Computed values

We ran rev-vdW-DF2 on PbGeSSe [#6] (remark: doubtful: the gap is so narrow that the bands may be inverted) and found that its directionally averaged hole effective mass (harmonic mean) is 0.385 m₀.

We ran PW91 on GeSiO<sub>3</sub> [#38] (remark: doubtful) and found that its directionally averaged hole effective mass (harmonic mean) is 1.364 m₀.

When Al<sub>3</sub>B<sub>5</sub>N<sub>8</sub> [#5] is calculated with optB88-vdW (remark: doubtful: it includes the strain energy of another functional's geometry), the ΔH<sub>f</sub> is -1.38 eV per atom.

We ran SevenNet-0 (machine-learned potential) on Hf<sub>2</sub>Zr<sub>5</sub>N<sub>7</sub> [#166] and found that its frequency of the lowest Γ-point optical mode (negative values denote imaginary frequencies) is 59.02 cm^-1.

We ran rigid-ion Morse (force field) on Cr<sub>3</sub>FeO<sub>6</sub> [#146] (-2% (0001) biaxial strain) and found that its E<sub>strain</sub> is 9.995 meV per atom and its average in-plane stress (tensile positive) is -8.437 GPa.

We ran GGA-PBEsol on ordered Sn<sub>0.5</sub>Si<sub>0.5</sub>O<sub>2</sub> [#216] and found that its B<sub>0</sub> is 112 GPa.

When Ta<sub>3</sub>Al<sub>3</sub>C<sub>5</sub> [#194] is calculated with SevenNet-l3i5 (machine-learned potential), the G<sub>VRH</sub> is 82.36 GPa, the Young's modulus (Voigt–Reuss–Hill average) is 218.3 GPa, the elastic stiffness c11 is 340.9 GPa, the elastic stiffness c12 is 196.2 GPa, the elastic stiffness c13 is 135.1 GPa and the elastic stiffness c33 is 284.8 GPa.

When GaAlBAs<sub>3</sub> [#20] is calculated with HSE06@PBE, the calculated band gap is 1.71 eV.

When Cu<sub>6</sub>Ir<sub>3</sub>Pt [#187] (+1.2% (0001) biaxial strain) is calculated with PET-OMAD-S (machine-learned potential), the E<sub>strain</sub> is 5.114 meV per atom and the average in-plane stress (tensile positive) is 5.126 GPa.

When CaTiO<sub>2</sub>Te [#123] is calculated with HSE06 hybrid DFT, the calculated direct gap E<sub>g</sub>,dir is 1.636 eV.

When Ru<sub>2</sub>IrNi [#10] is calculated with GGA-PBEsol, the density of states N(E) averaged over approximately E<sub>F</sub> ± 0.2 eV is 1.220 states/eV per atom and the ⟨v<sub>F</sub>⟩ is 3.868 10⁵ m/s.

When Ag3Cu3Ga2 [P-6m2] is calculated with GGA-PBEsol, the ΔH<sub>f</sub> is -0.02 eV per atom.

When ordered Sn<sub>0.2</sub>Si<sub>0.8</sub>C [#156] ((0001) plane strained biaxially by +1.5%, remaining dimensions unchanged) is calculated with GFN1-xTB (tight binding), the conduction-band effective mass is 0.59 m₀.

We ran r2SCAN meta-GGA on Hf2ZrTiSi4 [Pm] and found that its lattice constant a is 5.199 Å, its unit-cell parameter b is 3.741 Å, its cell length c is 6.824 Å, its mass density is 7.612 g/cm^3, its average nearest-neighbor distance is 2.555 Å and its angle β between the conventional lattice vectors a and c is 90.30 °.

We ran MACE-MPA-0 (machine-learned potential) on La4Ni3O10 [I4/mmm] and found that its volume is 12.4 Å^3/atom. In experiments on La4Ni3O10 (Cmce), the volume is 12.16 Å³/atom (diffraction).

We ran GGA-PBE on RuSi<sub>2</sub> [#225] and found that its density of states N(E) averaged over approximately E<sub>F</sub> ± 0.2 eV is 0.780 states/eV per atom.

We ran MACE-MPA-0 (machine-learned potential) on BiFe2AlO6 [R3] (-4.5% biaxial strain in the (0001) plane) and found that its E<sub>strain</sub> is 34.04 meV per atom and its average in-plane stress (tensile positive) is -10.59 GPa.

When Ba2TiSnO6 [Amm2] is calculated with GGA-PBEsol, the calculated band gap is 2.12 eV.

When Ag<sub>2</sub>GaAlS<sub>4</sub> [#39] is calculated with r²SCAN+rVV10, the volume is 21.3 Å^3/atom.

When CuGaCr<sub>2</sub>Se<sub>6</sub> [#146] (+0.5% uniaxial strain parallel to [0001]) is calculated with DFT-LDA, the total magnetic moment per atom is 0.43 μB/atom.

When Sn4As3 [R-3m] (+3.6% uniaxial strain along [1-100]) is calculated with GGA-PBEsol (remark: doubtful), the density of states N(E) averaged over approximately E<sub>F</sub> ± 0.2 eV is 0.373 states/eV per atom.

When ordered Zr<sub>0.5</sub>Hf<sub>0.5</sub>O<sub>2</sub> [#115] is calculated with GW (G0W0 from PBEsol), the calculated direct gap E<sub>g</sub>,dir is 6.142 eV.

When wurtzite GaN [P63mc] (+1.2% biaxial strain in the (11-20) plane) is calculated with GGA-PBE (remark: without LO-TO splitting), the maximum zone-center phonon frequency (no LO-TO splitting) is 635 cm^-1. In the lab, unstrained GaN (P63mc) shows a highest zone-centre phonon of 692 cm⁻¹ (300 K, inelastic x-ray scattering).

When Ti<sub>2</sub>Fe<sub>3</sub>Ga [#194] is calculated with PET-OMat-S (machine-learned potential), the frequency of the lowest Γ-point optical mode (negative values denote imaginary frequencies) is 87.49 cm^-1.